With DFT-LDA, we obtain for Ag<sub>2</sub>Te<sub>3</sub> (#166) a density of electronic states g(E) within roughly 0.2 eV on either side of the Fermi level of 0.555 states/eV per atom. Calculations on Cu3Se2 (R32) with r2SCAN meta-GGA yield a bulk modulus B of 77 GPa. Calculations on CoNi<sub>2</sub>Al<sub>3</sub> (#123) with r2SCAN meta-GGA yield a bulk modulus B of 184 GPa. Calculations on TiTe3Se (Ama2) (on the lattice of HfTe3Se) with DFT (PBEsol) yield a bulk modulus B of 22 GPa. With BLYP, we obtain for Zr<sub>3</sub>Ti<sub>3</sub>GaBi<sub>2</sub> (#189) a density of electronic states g(E) within roughly 0.2 eV on either side of the Fermi level of 0.338 states/eV per atom. With r2SCAN+D3(BJ), we obtain for indium sulphide (In<sub>2</sub>S<sub>3</sub>) (#166) a median optical excitation energy of 5.409 eV. With r2SCAN meta-GGA, we obtain for ZrTaCSn (#186) a density of electronic states g(E) within roughly 0.4 eV on either side of the Fermi level of 0.444 states/eV per atom. Calculations on ReWZr2S8 (P3m1) with HSE06+D3(BJ) yield a calculated E<sub>g</sub> of 0.0 eV. Calculations on RaMnTeO<sub>6</sub> (#149) with DFT (PBEsol) yield an a-axis length of 5.129 Å, a c-axis lattice parameter of 5.934 Å, a mass per unit volume of 6.199 g cm⁻³, an average distance from each atom to its closest neighbor of 2.002 Å, a minimum first-shell distance around Ra of 2.733 Å and a longest Ra–neighbour distance in the first coordination sphere of 2.733 Å. With r2SCAN meta-GGA, we obtain for CaCePd2As2 (Pmma, orthorhombic) a density of electronic states g(E) within roughly 0.4 eV on either side of the Fermi level of 0.557 states/eV per atom, a spin polarization near the Fermi level of 39.87 % and a max. atomic spin moment m<sub>s</sub> of 0.760 μ_B. With r2SCAN+rVV10, we obtain for CrPtPdNi (P2/m) (remark: not the ground state) a magnetic moment of 1.1 μ_B/atom. Calculations on Pb<sub>3</sub>CdSeTe<sub>3</sub> (#8) (at 6 GPa) with HSE06 hybrid DFT yield a calculated minimum vertical band gap of 1.190 eV. With PET-OMat-S (machine-learned potential), we obtain for ordered Co<sub>3</sub>Al<sub>2.5</sub>Ga<sub>1.5</sub> (#6) (Pm order with 42% unlike pairs) an energy difference ΔE with respect to the Pm arrangement having 75% dissimilar-atom pairs of 3.357 meV atom⁻¹. With DFT-LDA, we obtain for W<sub>2</sub>CrSe<sub>4</sub>Te<sub>2</sub> (#156) (-0.75% biaxial strain in the (0001) plane) a calculated minimum vertical band gap of 0.695 eV. Calculations on Sc2ZnAl (P4/mmm) with r2SCAN meta-GGA yield a calculated E<sub>g</sub> of 0.0 eV. With r2SCAN meta-GGA, we obtain for Cu<sub>2</sub>InAlSe<sub>4</sub> (#40) an E − E(I-42m ordering) of 35.66 meV atom⁻¹. With PET-OMat-S (machine-learned potential), we obtain for BaPbMnO<sub>4</sub> (#107) a highest Γ-point phonon frequency of the simulation cell of 525.6 cm⁻¹. Calculations on Mg<sub>4</sub>Zr<sub>4</sub>NiPd<sub>7</sub> (#8) with SevenNet-0 (machine-learned potential) yield a bulk modulus B of 118 GPa. Calculations on VTeS (#10) (spins alternating (010) planes) with HSE06+D3(BJ) yield a calculated E<sub>g</sub> of 0.0 eV. Calculations on GaAl<sub>3</sub>SbPAs<sub>2</sub> (#38) with DFT (PBEsol) yield a mean atomic volume of 24 A^3/atom. Calculations on C40 titanium disilicide (#180) (+1% biaxial strain in the (10-10) plane) with r2SCAN meta-GGA yield a density of electronic states g(E) within roughly 0.2 eV on either side of the Fermi level of 0.374 states/eV per atom, a strain-induced change in total energy of 3.387 meV atom⁻¹ and a mean in-plane stress σ<sub>∥</sub> (positive = tensile) of 3.886 GPa. With r2SCAN meta-GGA, we obtain for VAu<sub>6</sub>Cu (#123) a mean atomic volume of 17 A^3/atom. Calculations on Ga<sub>3</sub>AlPAs<sub>3</sub> (#156) with MS2 yield a calculated minimum vertical band gap of 1.275 eV. Calculations on Pb<sub>5</sub>CdSeTe<sub>5</sub> (#156) (-2.4% biaxial strain in the (0001) plane, other dimensions held) with DFT (PBEsol) (remark: doubtful: the gap is so narrow that the bands may be inverted) yield an electron band mass of 0.17 m0. With HSE06 hybrid DFT, we obtain for AgMn<sub>2</sub>SbTe<sub>4</sub> (#121) (on the lattice of AgCu2SbTe4) a max. atomic spin moment m<sub>s</sub> of 4.487 μ_B. Calculations on MnRh2SeO8 (P2/m) (on the lattice of MnRh2TeO8) with DFT (PBEsol) yield a density of electronic states g(E) within roughly 0.4 eV on either side of the Fermi level of 0.483 states/eV per atom, a spin polarization near the Fermi level of 22.17 % and a max. atomic spin moment m<sub>s</sub> of 2.395 μ_B. Calculations on SrAuAs (#187) (+2.4% biaxial strain in the (0001) plane) with HSE06 hybrid DFT yield a mean atomic volume of 26 A^3/atom. With vdW-DF-cx, we obtain for CaCuO2 (Cmmm) (+1.5% uniaxial strain along [001]) a density of electronic states g(E) within roughly 0.2 eV on either side of the Fermi level of 0.265 states/eV per atom. Calculations on Ag<sub>2</sub>Te<sub>2</sub>S (#12) with DFT (PBEsol) yield a calculated E<sub>g</sub> of 0.0 eV. Calculations on ordered Ga<sub>0.5</sub>Al<sub>0.5</sub>As (#156) with MACE-MPA-0 (machine-learned potential) yield an E<sub>form</sub> of -0.4 eV atom⁻¹. When unstrained MoNi4 (I4/m) is measured, the band gap is 0 eV (metallic, no gap). Calculations on MoNi<sub>4</sub> (#87) (+2% biaxial strain in the (110) plane) with WC yield a calculated E<sub>g</sub> of 0.0 eV. With DFT (PBEsol), we obtain for BaBiPO<sub>6</sub> (#149) a bulk modulus B of 100 GPa.